DFT results

HSE06@PBE predicts that a substitutional antimony impurity at the sulfur site in ordered CdS₀.₅Se₀.₅ (space group P3m1) (1 in 9) has a calculated HOMO-LUMO gap of 0.599 eV, a M_tot per cell of 1 μB and a maximum site-projected spin moment of 0.188 μB. PBE+D3(BJ) gives the (100) surface of In3P2As (space group I-4m2) (8.5 Å film) an electron affinity (EA) of 4.05 eV. r²SCAN gives a neutral Au interstitial in KAuS (space group Cmcm) (24-atom cell, from the pure elements) a ΔEf of 2.50 eV. r²SCAN gives ZnSnSb₂(110) surface (space group I4̄2d) (8.9 Å film) a VBM depth below vacuum of 4.68 eV. vdW-DF-cx gives the (11-20) surface of δ′-NbN (space group P63/mmc) (7.5 Å film) a calculated bandgap energy of 0.00 eV. As measured, bulk NbN (Fm-3m) has a band gap of 0 eV (a metal, no gap). r²SCAN predicts that TiCrP (space group P-62m) has a near-Fermi-level density of states (DOS, window half-width ≈ 0.4 eV) of 0.597 states/eV per atom. DFT-LDA predicts that a neutral Cl vacancy in a sheet of AlCl3 (32-atom cell) has an electron affinity (EA) of 4.29 eV. PBE+D3(BJ) gives Sn3ZnO4 (space group P-1) an a-axis lattice constant of 5.934 Å, a b-axis lattice constant of 5.988 Å and a lattice constant c of 8.036 Å. HSE gives Be₃ZnS₂Se₂ (space group R3m) a calculated bandgap energy of 2.63 eV. GGA-PBE gives the (001) surface of monoclinic HfO2 (space group P21/c) (5.2 Å film) a VBM depth below vacuum of 7.19 eV. revPBE+D3(BJ) predicts that beta-Ga₂O₃(100) surface (space group C2/m) (6.0 Å film) has a calculated minimum direct energy gap of 2.377 eV. Experimentally, bulk Ga2O3 (β, C2/m) has a smallest direct gap of 4.9 eV (ARPES). RPBE+D3 gives a sheet of ordered As₂Te₀.₅Se₂.₅ (remark: doubtful) a VBM depth below vacuum of 4.87 eV. GGA-PBE predicts that the (010) surface of Zn4S2SeTe (space group Cm) (4.0 Å film) has a VBM depth below vacuum of 5.85 eV. PET-OMat-S (machine-learned potential) gives HfZrNbS₆ (space group Cm) (remark: doubtful: it includes the strain energy of another functional's geometry) a ΔEf of -1.33 eV/atom. SevenNet-0 (machine-learned potential) predicts that a neutral Si vacancy (site 1 of 2) in GeSi5N8 (space group I-4) (28-atom cell, from the pure elements) has a ΔEf of 10.29 eV. GGA-PBE predicts that Ir₂GaPb(112̄0) surface (space group P6̄m2) (3.9 Å film) has a work function of 4.29 eV. PBEsol+D3(BJ) predicts that Sn3S5Se (space group R3) has a harmonic average of the effective mass of holes over crystal directions of 0.692 m0. rVV10 gives the neutral titanium vacancy in spinel LiTi₂S₄ (28-atom cell, from the pure elements) (remark: doubtful: it includes the strain energy of another functional's geometry) a ΔEf of 3.98 eV. DFT-LDA predicts that a substitutional tin impurity at the gallium site (site 4 of 4) in ordered Ga₀.₈Al₀.₂As (space group R3m) (1 in 16) (remark: doubtful: it includes the strain energy of another functional's geometry) has a ΔE_sub of 1.26 eV. r²SCAN predicts that a substitutional silicon impurity at the nitrogen site in rock-salt InN (12.5% Si) (remark: doubtful) has a near-Fermi-level density of states (DOS, window half-width ≈ 0.4 eV) of 0.248 states/eV per atom. GGA-PBE gives Hf₄CN₃ (space group Pm3̄m) a near-Fermi-level density of states (DOS, window half-width ≈ 0.4 eV) of 0.257 states/eV per atom, a VRH shear modulus G of 180.2 GPa, a VRH Young's modulus of 440.1 GPa, a polycrystalline Poisson's ratio ν (Hill average) of 0.222, an isotropic aggregate VP of 6.139 km s⁻¹ and a transverse sound velocity vt of the polycrystalline aggregate of 3.671 km s⁻¹. r²SCAN predicts that α-MoSi₂(110) surface (13.5 Å film) has a γ_surf of 2.29 J/m². DFT-LDA predicts that ordered FeS₀.₅Te₀.₅ (space group P2₁/m) (remark: doubtful: it includes the strain energy of another functional's geometry) has a ΔEf of -0.39 eV/atom. GGA-PBEsol predicts that In₄AlB₃Sb₄As₄ (space group Imm2) has a near-Fermi-level density of states (DOS, window half-width ≈ 0.4 eV) of 0.180 states/eV per atom. rev-vdW-DF2 gives CrCl₃ (space group P3₂12) a magnetic moment of 0.75 μB/atom. As measured, CrCl3 (rhombohedral low-temperature phase, R-3) has a saturation moment per atom of 0.75 μB (in a saturating field, 2 K, magnetization). PBE+D3(BJ) predicts that zinc-blende GaAs(110) surface (10.0 Å film) (remark: doubtful: it includes the strain energy of another functional's geometry) has a γ_surf of 0.83 J/m². As measured, it has a surface energy of 0.86 J/m² (zinc-blende, (110) face). GGA-PBEsol gives ordered Sn₀.₂₅Si₀.₇₅ (space group P1) a near-Fermi-level density of states (DOS, window half-width ≈ 0.4 eV) of 0.149 states/eV per atom. revPBE+D3(BJ) predicts that orthorhombic tridymite (SiO₂) (space group C222₁) has a ΔEf of -2.52 eV/atom. Measurements on SiO2 (α quartz, P3121) find a formation enthalpy of -3.14 eV/atom (298 K). AM05 gives a (100) film of RhCo (about 8 Å thick ({0001} on the underlying hexagonal axes), with Ru for the outermost Co) a magnetic moment of 0.41 μB/atom. r²SCAN gives ordered InP₀.₅Sb₀.₅(112̄0) surface (space group P3m1) (17.8 Å film) a VBM depth below vacuum of 4.73 eV. r²SCAN gives Ru₅Pt (space group Pmmn) a near-Fermi-level density of states (DOS, window half-width ≈ 0.4 eV) of 0.922 states/eV per atom. PET-OMat-S (machine-learned potential) predicts that ordered Sc₀.₅Ga₀.₂₅Al₀.₂₅N (space group I4̄) has a C44 of 94.74 GPa and a polycrystalline Poisson's ratio ν (Hill average) of 0.323.